First-principles data

| Formula | Space group | Case | measured | Functional | Remark | Result |
|---|---|---|---|---|---|---|
| GaAlP2 | R3m | -1.2% biaxial strain in the (0001) plane | - | DFT-PBEsol | - | strain normal to the (0001) plane 0.627 % |
| MoCo2B4 | Immm | -1% uniaxial strain along [001] | MoCo2B4 (Immm): a = 3.013, b = 3.072, c = 12.524 Å (single crystal, 293 K, single-crystal X-ray diffraction, on the paper's own axes) | DFT-PBE | - | lattice constant a 3.031 Å; lattice constant b 3.074 Å; lattice constant c 12.31 Å; density 7.440 g/cm³; mean distance to the nearest neighbour 1.929 Å; shortest distance from B to its first shell of neighbours 1.785 Å |
| AlN | F4̄3m | - | AlN (P63mc): volume 10.43 Å³/atom (diffraction) | DFT (LDA) | - | volume 10 Å³/atom |
| ZnAl2O4 spinel | Fd-3m | -2.4% biaxial strain in the (001) plane | - | DFT-PBEsol | - | computed band gap 3.9 eV |
| O₆Pb₂RuZr | I4mm | - | - | DFT-PBE | - | density of states within about 0.2 eV of the Fermi level 0.271 states/eV per atom; spin polarisation near the Fermi level -94.88 %; largest spin moment on one atom 1.588 μB |
| HgIn₂S₄ | I4̄ | - | HgIn2S4 (Fd-3m): smallest direct gap 1.75 eV (optical reflection) | HSE06@PBE | - | computed smallest direct gap 2.008 eV |
| Zn2SSe | P3m1 | +3% biaxial strain in the (0001) plane | - | DFT (LDA) | - | energy relative to the unstrained cell 16.85 meV/atom; mean in-plane stress, positive in tension 4.247 GPa |
| C₂Zr₃ | P6₃/mmc | - | - | DFT-PBE | - | volume 16 Å³/atom |
| SrCaRu2O6 | I-42m | - | - | SCAN | doubtful: it includes the strain energy of another functional's geometry | formation energy -2.0 eV/atom |
| Hf₃S₄Se₂ | - | sheet, -1.5% biaxial strain in its plane | - | WC | doubtful | electron affinity 5.0 eV |
| face-centered cubic Co | - | -1.2% biaxial strain in the (001) plane | Co (cubic close-packed (fcc), nanocrystalline, Fm-3m): ordered moment 1.8 μB (film, 21.6 nm, for Co, 300 K, SQUID magnetometry) | PW91 | - | density of states within about 0.2 eV of the Fermi level 1.181 states/eV per atom; mean Fermi velocity 3.701 10⁵ m/s; spin polarisation near the Fermi level -73.91 %; largest spin moment on one atom 1.727 μB |
| LuNi₂O₄ | C2/m | - | - | PBE+U | - | lattice constant a 6.144 Å; lattice constant b 3.392 Å; lattice constant c 8.323 Å; β of the conventional cell 104.7 ° |